When ordered Hg0.5Cd0.5S (P-4m2, #115) is calculated with r2SCAN+rVV10, the V/N is 25 A^3/atom. When NdPd3H4 (P-4n2, #118) is calculated with r2SCAN+rVV10, the V/N is 11 A^3/atom. We ran r2SCAN+rVV10 on Cu5AgP2 (P4/mmm, #123) and found that its V/N is 13 A^3/atom. We ran DFT (r2SCAN) on Mn7C (C2/m) and found that its V/N is 13 A^3/atom. Experiment gives Fe4N (P-43m) a volume of 10.89 Å³/atom (diffraction). We ran DFT (r2SCAN) on gamma′-Fe4N (Pm-3m) and found that its V/N is 11 A^3/atom. We ran r2SCAN+U on Zn4TiO5 (P-1, #2) and found that its V/N is 11 A^3/atom. When Bi2RuO6 (P-1, #2) is calculated with DFT (r2SCAN), the V/N is 13 A^3/atom. We ran r2SCAN+rVV10 on Zn4SnO5 (Pbca, #61) and found that its V/N is 13 A^3/atom. When HfSi6 (Pmma) is calculated with DFT (r2SCAN), the V/N is 18 A^3/atom. When MnNb6O4 (P4/mmm) is calculated with DFT (r2SCAN), the V/N is 13 A^3/atom. We ran DFT (r2SCAN) on Lu2BeO4 (Fddd, #70) and found that its V/N is 12 A^3/atom. When BaSr5As3 (Cm, #8) is calculated with DFT (r2SCAN), the V/N is 45 A^3/atom. We ran hybrid DFT (HSE06) on BiOsO4 (Cmcm, #63) and found that its V/N is 13 A^3/atom. We ran DFT (r2SCAN) on PdSc2O4 (Pbcn) and found that its V/N is 12 A^3/atom. We ran r2SCAN+rVV10 on AgGeSb2 (Pm, #6) and found that its V/N is 26 A^3/atom. When Al2AsSe5 (P2_1/c, #14) (spin-paired calculation) is calculated with r2SCAN+rVV10, the V/N is 28 A^3/atom. We ran revTPSS on W4Tc (I4/m, #87) and found that its V/N is 15 A^3/atom. We ran DFT (r2SCAN) on Ga2RuO6 (P21/c) and found that its V/N is 11 A^3/atom. When MnN (F-43m) is calculated with DFT (r2SCAN), the V/N is 11 A^3/atom. We ran r2SCAN+rVV10 on GaHfSbO6 (Pna2_1, #33) (spin-paired calculation) and found that its V/N is 11 A^3/atom. When NaTaWN4 (Pnma) is calculated with r2SCAN+rVV10, the V/N is 13 A^3/atom. We ran DFT (r2SCAN) on LiV4TlC42S8 (P1) and found that its V/N is 13 A^3/atom. We ran r2SCAN+rVV10 on Gd2RuO5 (C2/m, #12) and found that its V/N is 14 A^3/atom. We ran r2SCAN+rVV10 on FeGeS2 (P2_1/m, #11) and found that its V/N is 21 A^3/atom. We ran DFT (r2SCAN) on Pt3C (R-3m) and found that its V/N is 13 A^3/atom. We ran DFT (r2SCAN) on ZrB8 (I4/mmm) and found that its V/N is 10 A^3/atom. We ran r2SCAN+rVV10 on Mg2NiP2 (Pmc2_1, #26) and found that its V/N is 16 A^3/atom. When In2N (P3m1, #156) is calculated with DFT (r2SCAN), the V/N is 20 A^3/atom. When Ca2TiSe4 (Pnma, #62) is calculated with DFT (r2SCAN), the V/N is 29 A^3/atom. When Y2TaS5 (P-1, #2) is calculated with r2SCAN+rVV10, the V/N is 24 A^3/atom. We ran DFT (r2SCAN) on Sr2Al2O5 (C2/c) and found that its V/N is 14 A^3/atom. When NiIn4C2 (P-3, #147) (spin-paired calculation) is calculated with DFT (r2SCAN), the V/N is 20 A^3/atom.